Computed values

compound & symmetry & case & theory & remark & highest-frequency Γ mode without LO–TO splitting [cm^-1] & measured \\
\hline
monoclinic Cd$_{4}$HgS$_{2}$Te$_{3}$ & Cm, monoclinic & - & Stillinger-Weber (force field) & without LO-TO splitting & 351 & - \\
monoclinic Li$_{2}$TaNbO$_{6}$ & C2, monoclinic & - & SevenNet-l3i5 (machine-learned potential) & without LO-TO splitting & 736 & - \\
rhombohedral Li$_{2}$Cr$_{3}$NbO$_{8}$ & R$\bar{3}$m, rhombohedral & - & MACE-MPA-0 (machine-learned potential) & not the ground state; without LO-TO splitting & 622 & - \\
rhombohedral AsI$_{3}$ & R$\bar{3}$, rhombohedral & at 4 GPa & r2SCAN+D3(BJ) & without LO-TO splitting & 214 & AsI3 (R-3) at ambient pressure: highest zone-centre phonon = 216 cm⁻¹ (solid-state vibrational spectra) \\
rhombohedral La$_{2}$GaAlO$_{6}$ & R$\bar{3}$, rhombohedral & - & DFT (PBE) & without LO-TO splitting & 697 & - \\
trigonal ordered Cd$_{0.5}$Zn$_{0.5}$S & P3m1, trigonal & -4.5% biaxial strain in the (0001) plane & DFT (r2SCAN) & without LO-TO splitting & 365 & - \\
tetragonal ordered Hf$_{0.5}$Ti$_{0.5}$O$_{2}$ & P$\bar{4}$2$_{1}$m, tetragonal & - & DFT (PBE) & without LO-TO splitting & 777 & - \\
hexagonal Hf$_{3}$Si$_{3}$N$_{8}$ & P$\bar{6}$, hexagonal & - & PET-MAD-S 1.6+D3(BJ) (machine-learned potential) & without LO-TO splitting & 992 & - \\